Formula & Symmetry & System & Method & Calculated minimum direct band gap [eV] & expt. \\
\hline
Ga$_{3}$AlN$_{4}$ & P$\bar{4}$3m & +1.6% [001] uniaxial strain & hybrid DFT (HSE06) & 3.567 & Ga3AlN4 (alloy, P63mc): band gap 3.95 eV (film, 106 nm, 300 K, spectroscopic ellipsometry) \\
CsK$_{2}$RbAu$_{2}$P$_{2}$ & Pm & under biaxial strain of +1% in the (001) plane & DD-RSH-CAM & 1.951 & - \\
Ti$_{4}$Pt$_{4}$Ge$_{3}$Si & Amm2 & - & DFT (r2SCAN) & 1.092 & - \\
rhombohedral barium titanate & R3m & +1% [11$\bar{2}$0] uniaxial strain & GW (G₀W₀@HSE06) & 4.546 & unstrained BaTiO3 (tetragonal, P4mm): smallest direct gap 3.05 eV (single crystal, 298 K, from k^2 extrapolation, optical absorption edge) \\